DFT results

ilmenite-type NbNaO3 was studied in MACE-MPA-0 (machine-learned potential), where its volume equals 13.5 Å³ per atom. When it is measured, the volume is 12.83 Å³/atom (diffraction).

Fe3Pb2Ag2O6 (C2/m) was studied in PBE+U, where its volume equals 16.9 Å³ per atom.

Within GGA-PBEsol, NbTiSi4 (F222) (ε_biax = -2.25% in the (001) plane) is found to have a volume of 13.6 Å³ per atom.

Within MACE-MPA-0 (machine-learned potential), KTaO3 (Pm-3m) (+2.4% biaxial strain in the (111) plane) is found to have a volume of 13.5 Å³ per atom. When unstrained KTaO3 (Pm-3m) is measured, the volume is 12.69 Å³/atom (298 K, diffraction).

Nb (Im-3m) was studied in GGA-PBE, where its volume equals 18.1 Å³ per atom. In experiments on Nb (Im-3m), the volume is 17.98 Å³/atom (diffraction).

WCoP (Pnma) was studied in CHGNet 0.3.0 (machine-learned potential) (remark: doubtful: it relaxed to a cell whose proportions differ from the given one's by over 8%), where its volume equals 12.2 Å³ per atom.

Nb2LiKO6 (R3) was studied in GGA-PBE, where its volume equals 13.1 Å³ per atom.

Within SevenNet-l3i5 (machine-learned potential), WTa3N4 (Imm2) (ε_biax = -2% in the (010) plane) is found to have a volume of 10.4 Å³ per atom.

Within r²SCAN, La2NiSiS6 (P4/mmm) is found to have a volume of 19.2 Å³ per atom.

GeSi7C7Sn (P3m1) ([0001] axis strained uniaxially by -1%) was studied in DFT-LDA, where its volume equals 11.8 Å³ per atom.

Within MACE-MPA-0 (machine-learned potential), H2CdSnO4 (Pm) is found to have a volume of 10.6 Å³ per atom.

delta-SnAu (pressurized to 4 GPa) was studied in GGA-PBE, where its volume equals 23.0 Å³ per atom. In experiments on SnAu (P63/mmc) at ambient pressure, the volume is 22.35 Å³/atom (diffraction).